La2ScInO6 (R-3), on the lattice of La2AlInO6
functional: DFT-HSE06
remark: without LO-TO splitting
highest zone-center phonon frequency: 789 cm⁻¹

rock-salt CdS, +1% biaxial strain in the (110) plane
functional: MACE-MPA-0 (machine-learned potential)
remark: without LO-TO splitting
highest zone-center phonon frequency: 124 cm⁻¹
experiment: CdS (F-43m): highest zone-centre phonon = 246 cm⁻¹ (film, 4.1 nm, 100 K, in situ resonant Raman)

delafossite ScCuO2 (R-3m)
functional: DFT-PBEsol
remark: without LO-TO splitting
highest zone-center phonon frequency: 693 cm⁻¹

InAl4N3As2 (I-4m2)
functional: DFT-PBEsol
remark: without LO-TO splitting
highest zone-center phonon frequency: 602 cm⁻¹

V4GaSn (P4/mmm)
functional: DFT-HSE06
remark: without LO-TO splitting
highest zone-center phonon frequency: 359 cm⁻¹

In2GaAl2P5 (I-4m2), +1.5% shear strain between [110] and [001]
functional: DFT-PBEsol
remark: without LO-TO splitting
highest zone-center phonon frequency: 434 cm⁻¹

Al5N2P2Sb (R3m), +2.25% uniaxial strain along [11-20], other dimensions held
functional: PET-OMat-S (machine-learned potential)
remark: without LO-TO splitting
highest zone-center phonon frequency: 688 cm⁻¹

CdHgZn2S4 (I-42m)
functional: DFT-r2SCAN
remark: without LO-TO splitting
highest zone-center phonon frequency: 313 cm⁻¹

Nb2Pt (I4/mcm), at 3 GPa
functional: DFT-HSE06
remark: without LO-TO splitting
highest zone-center phonon frequency: 281 cm⁻¹

InPbCrF6 (P3)
functional: r2SCAN+rVV10
remark: without LO-TO splitting
highest zone-center phonon frequency: 521 cm⁻¹

Ba2MgO2Cl2 (C2/m)
functional: r2SCAN+D3(BJ)-ATM
remark: without LO-TO splitting
highest zone-center phonon frequency: 672 cm⁻¹

IrAgCuAl (F-43m)
functional: SOGGA11
remark: without LO-TO splitting
highest zone-center phonon frequency: 256 cm⁻¹

Sr2AgAuO4 (C2/m), +1% biaxial strain in the (100) plane, other dimensions held
functional: DFT-PBEsol
remark: without LO-TO splitting
highest zone-center phonon frequency: 551 cm⁻¹

Ti2Mo2S5Se3 (P3m1), +3.38% shear strain between [11-20] and [1-100]
functional: rVV10
remark: without LO-TO splitting
highest zone-center phonon frequency: 413 cm⁻¹

Zr2CuH2 (I4/mmm), on the lattice of Zr2PdH2
functional: DFT-r2SCAN
remark: without LO-TO splitting
highest zone-center phonon frequency: 1158 cm⁻¹

MgPb2SnS4 (P2/m)
functional: DFT-r2SCAN
remark: without LO-TO splitting
highest zone-center phonon frequency: 248 cm⁻¹